We ran RPBE on Ag<sub>3</sub>ClBr<sub>2</sub> in P-3m1, trigonal and found that its V/N is 26 Å3/atom.
We ran DFT (LDA) on Fe<sub>2</sub>Co in R32, rhombohedral (-2.25% equibiaxial strain in (0001), other strain components zero) and found that its DOS within ~0.2 eV of E<sub>F</sub> is 1.317 states/eV per atom.
When 6R-CaGe2 in R-3m is calculated with DFT (LDA), the V/N is 22 Å3/atom.
We ran DFT (LDA) on HfMoN in Pmn21 and found that its D(E<sub>F</sub>) is 0.532 states/eV per atom.
We ran DFT (LDA) on BaSrSb in Imm2 and found that its DOS within ~0.2 eV of E<sub>F</sub> is 0.412 states/eV per atom.
When thallium tetrafluoroaluminate (TlAlF<sub>4</sub>) in P4/mmm, tetragonal ([001] axis strained uniaxially by -1.5%) is calculated with DFT-PBEsol, the mean transverse strain ε<sub>trans</sub> is 0.245 %.
We ran DFT-PBEsol on Li2ClBr in P3m1 (-1% biaxial strain in the (0001) plane) and found that its V/N is 22 Å3/atom.
When TaNbN2 in Cm is calculated with DFT-PBEsol, the DOS within ~0.2 eV of E<sub>F</sub> is 0.254 states/eV per atom.
When TaTiV<sub>2</sub>O<sub>8</sub> in Cm, monoclinic (-1% equibiaxial strain in (001)) is calculated with r2SCAN+D3(BJ), the maximum local spin moment is 1.129 Bohr magnetons.
When LiICl<sub>2</sub> in R-3m, rhombohedral is calculated with DFT (LDA), the enthalpy of formation is -1.0 eV/atom.
We ran DFT-r2SCAN on α-Mg3Bi2 in P-3m1 and found that its V/N is 28 Å3/atom.
We ran DFT-PBE on GeSi4C5 in Cm and found that its directionally averaged hole effective mass (harmonic mean) is 0.467 m0.
We ran DFT-HSE06 on marcasite-type ruthenium diarsenide in Pnnm, orthorhombic and found that its theoretical lowest direct bandgap is 1.463 eV.
We ran RPBE on AuGaCl4 in C2/m and found that its average electron effective mass is 0.48 m0.
When pyrite-type magnesium ditelluride (+3% equibiaxial strain in (111)) is calculated with DFT-r2SCAN, the V/N is 31 Å3/atom. In experiments on unstrained MgTe2 (Pa-3), the volume is 28.89 Å³/atom (diffraction).
We ran PET-MAD-S 1.6 (machine-learned potential) on ScZn3B in Pm-3m (remark: without LO-TO splitting) and found that its highest Γ-point phonon frequency is 507 cm-1.
We ran DFT-PBEsol on Li<sub>3</sub>Zr<sub>2</sub>Ir<sub>3</sub>B in R3m, rhombohedral and found that its V/N is 14 Å3/atom.
When SnSi2CGe2 in P3m1 (at 8 GPa) is calculated with DFT (LDA), the V/N is 16 Å3/atom.
When rock-salt silver(I) chloride is calculated with DFT-PBEsol, the enthalpy of formation is -0.4 eV/atom. When it is measured, the formation enthalpy is -126.8 kJ/mol (298 K).
When Th2GaH4 in I4/mcm is calculated with MACE-MPA-0 (machine-learned potential), the V/N is 13 Å3/atom.
When BaAl2 in Fd-3m is calculated with DFT-r2SCAN, the Hill-averaged Poisson ratio is 0.201, the longitudinal acoustic velocity (polycrystalline average) is 4.603 km/s, the polycrystalline transverse sound velocity is 2.815 km/s and the θ<sub>D</sub> from the mean sound velocity is 313.6 K.
We ran DFT-PBE on Ba2FeTaO6 in P4/mmm (-2.4% uniaxial strain along [100]) (remark: not the ground state) and found that its lattice parameter c is 8.641 Å, its crystallographic density D<sub>x</sub> is 7.323 g/cm³, its mean nearest-neighbour distance is 2.148 Å, its distance from barium to the closest atom in its first coordination shell is 2.788 Å, its distance from Ba to its farthest first-shell neighbor is 3.099 Å and its mean transverse strain ε<sub>trans</sub> is 0.774 %.
When La<sub>2</sub>WS<sub>6</sub> in R-3, rhombohedral (external pressure of 1.5 GPa) is calculated with PET-OMAD-S (machine-learned potential), the V/N is 21 Å3/atom.
When Cd4S3Se in P-43m (-1% uniaxial strain along [110]) is calculated with DFT-PBE, the directionally averaged hole effective mass (harmonic mean) is 0.249 m0, the E<sub>strain</sub> is 0.514 meV per atom and the σ (uniaxial, tension positive) is -0.473 GPa.
We ran PBE+D3(BJ) on PtNiTe<sub>2</sub> in R3m, rhombohedral (-0.5% equibiaxial strain in (0001)) and found that its cell length a is 3.859 Å, its lattice parameter c is 19.09 Å, its crystallographic density D<sub>x</sub> is 10.30 g/cm³, its mean nearest-neighbour distance is 2.534 Å, its distance from tellurium to the closest atom in its first coordination shell is 2.471 Å and its distance from Te to its farthest first-shell neighbor is 2.606 Å.
We ran GFN1-xTB (tight binding) on InGa<sub>2</sub>N<sub>3</sub> in Cm, monoclinic (-2% equibiaxial strain in (100)) and found that its V/N is 14 Å3/atom.
We ran DFT (LDA) on Ti4CN3 in Cmmm (-2% biaxial strain in the (001) plane) and found that its DOS within ~0.2 eV of E<sub>F</sub> is 0.338 states/eV per atom, its E<sub>strain</sub> is 15.91 meV per atom and its half-trace of the in-plane stress tensor (compression negative) is -14.23 GPa.
We ran PBE+U on EuCuP2 in Pnma and found that its net magnetization is 0.0 μ_B/atom.
When LaTiNO<sub>2</sub> in I2<sub>1</sub>2<sub>1</sub>2<sub>1</sub>, orthorhombic is calculated with DFT-PBEsol, the E − E(Imma) is -49.15 meV per atom.
When MnCrF<sub>4</sub> in Cmmm, orthorhombic is calculated with DFT-PBEsol, the V/N is 12 Å3/atom.
When InFe<sub>3</sub>O<sub>6</sub> in R3, rhombohedral (+3% equibiaxial strain in (0001)) is calculated with DFT-PBEsol (remark: doubtful), the E<sub>strain</sub> is 18.12 meV per atom.
We ran LDA (VWN) on LaMnCo in Imma, orthorhombic (+3% equibiaxial strain in (001), other strain components zero) and found that its DOS within ~0.2 eV of E<sub>F</sub> is 1.026 states/eV per atom, its spin polarization near E<sub>F</sub> is -13.44 % and its maximum local spin moment is 2.845 Bohr magnetons.